Computed values

| formula | symmetry | system | method | remark | result | observed |
|---|---|---|---|---|---|---|
| Mg5ZnO6 | R32 | biaxially strained by +0.5% in the (0001) plane | mBJ | - | calculated band gap 4.75 eV | - |
| zircon-type hafnium silicate | - | biaxially strained by -1% in the (100) plane | r²SCAN | - | cell volume per atom 10.6 Å3/atom | unstrained HfSiO4 (I41/amd): volume = 10.73 Å³/atom (diffraction) |
| K3Ag3Sb2 | R-3m | - | r2SCAN+SOC | - | formation enthalpy -0.43 eV per atom | - |
| ScIrCu | Cmcm | - | PET-OMAD-S (machine-learned potential) | - | lowest ω_opt(Γ) (< 0 if imaginary) 88.42 1/cm | - |
| YCu2GeP | I4mm | - | PET-OMat-S (machine-learned potential) | without LO-TO splitting | maximum zone-center phonon frequency (no LO-TO splitting) 321 1/cm | - |
| Al3As2P | P3m1 | - | HSE06 | - | calculated minimum direct band gap 3.047 eV | - |
| BaCaNi | P21/m | -1% uniaxial deformation along [100] | GGA-PBEsol | without LO-TO splitting | maximum zone-center phonon frequency (no LO-TO splitting) 183 1/cm | - |
| rhombohedral indium(III) oxide | - | biaxially strained by +1.5% in the (11-20) plane | PET-OMAD-S+D3(BJ) (machine-learned potential) | - | strain energy Es 4.005 meV/atom; average in-plane stress (σxx + σyy)/2 (tensile > 0) 3.326 GPa | - |
| Hf2PtSe6 | R-3 | cell parameters taken from Hf2ZrSe6 | HSE06+D3(BJ) | - | calculated minimum direct band gap 1.646 eV | - |
| Ba8Sb3P | Amm2 | - | HSE06 | - | cell volume per atom 41.6 Å3/atom | - |
| Hg4SSe2Te | P-4m2 | - | GAM | - | incompressibility 33 GPa | - |
| Bi2S2Se | R-3m | - | CAM-B3LYP | - | calculated band gap 4.17 eV | - |
| KMg4Sb3 | P4/mmm | - | r²SCAN | - | average electron effective mass 0.39 m_e | - |
| CdO | P3m1 | - | r²SCAN | - | volumetric mass density 6.542 g/cm^3; average nearest-neighbor distance 2.193 angstrom; length of lattice vector a 3.618 angstrom; cell length c 17.25 angstrom; average of the 4 shortest interatomic distances from the Cd site 2.197 angstrom | CdO (cubic, Fm-3m): density = 8150 kg/m³ (298 K) |
| B4PAsSb2 | R3m | - | HSE06 | - | formation enthalpy 0.12 eV per atom | - |
| SrCa2Sb2 | P-3m1 | - | PET-OMAD-S (machine-learned potential) | - | incompressibility 31 GPa | - |
| FePt2Ni2 | C2/m | - | HSE06 | - | calculated band gap 0.00 eV | - |
| Pt3AuInSn | P3m1 | - | r2SCAN+SOC | - | calculated band gap 0.00 eV | - |
| Rh2In2Sn | P-3m1 | - | r²SCAN | - | phonon-limited in-plane resistivity ρab at 300 K 9.809 μΩ cm; c-axis electron-phonon resistivity at 300 K 15.17 μΩ cm; electron-phonon coupling parameter 0.263; electronic mean free path at T = 300 K 11.82 nm | - |
| Mg2Ge3O8 | C2/m | - | HSE06 | - | calculated band gap 5.32 eV | - |
| strontium stannate | Imma | +2.25% shear deformation between [010] and [100] | PET-MAD-S 1.6 (machine-learned potential) | - | strain energy Es 0.858 meV/atom; shear stress component 1.155 GPa | - |
| HfRhNiCu | Pmmm | +0.8% biaxial strain in the (001) plane | GGA-PBEsol | - | electronic density of states near the Fermi level (within about 0.2 eV) 0.279 states/eV per atom; Fermi-surface average of vF 2.991 10⁵ m/s; strain energy Es 1.675 meV/atom; average in-plane stress (σxx + σyy)/2 (tensile > 0) 2.403 GPa | - |
| NiRhF6 | R-3 | biaxially strained by +2.4% in the (0001) plane | PET-OMat-S (machine-learned potential) | - | cell volume per atom 13.0 Å3/atom | - |
| Pd3PtSi2 | I-42d | - | MACE-MPA-0 (machine-learned potential) | doubtful | ΔE_mix vs. I4/mmm Pt2Si and I4/mmm Pd2Si -10.90 meV/atom | - |